Simulation summary

Within GW (G₀W₀@PBE), InAlN2 (space group P3m1) is found to have a calculated direct band gap of 1.517 eV. When Al0.5In0.5N (alloy, wurtzite, P63mc) is measured, the optical gap is 2.56 eV (film, sputtered on sapphire, degenerate n-type 10^20-10^21 cm-3, Burstein-Moss shifted).
Within GGA-PBE, B2 SiCo (remark: doubtful: the cell is unstable against strain in DFT) is found to have a stiffness matrix element C11 of 193.3 GPa, a stiffness matrix element C12 of 212.1 GPa and a stiffness matrix element C44 of 69.69 GPa.
Within MACE-MPA-0 (machine-learned potential), CrTiCN (space group Cm, monoclinic) (biaxially strained by -1.2% in the (001) plane) is found to have an atomic volume of 8.6 Å³/atom.
tetragonal perovskite BaTiO3 was studied in SevenNet-0+D3(BJ) (machine-learned potential) (remark: without LO-TO splitting), where its maximum zone-center phonon frequency (no LO-TO splitting) equals 548 cm^-1. When it is measured, the highest zone-centre phonon is 520 cm⁻¹ (tetragonal perovskite, powder, 300 K, Raman spectroscopy).